Calculated properties

1. Ca3NP [P63/mmc]: PET-MAD-S 1.6 (machine-learned potential) volume per atom 21 Å3/atom; vs experiment: Ca3NP (Pm-3m): volume = 21.16 Å³/atom (diffraction)
2. PdAuPtSn2 [P3m1]: r²SCAN+rVV10 volume per atom 19 Å3/atom
3. KCuSe [P63/mmc]: HSE volume per atom 25 Å3/atom; vs experiment: volume = 24.06 Å³/atom (diffraction)
4. BaSrGe4As4 [P2/m]: DFT-LDA volume per atom 24 Å3/atom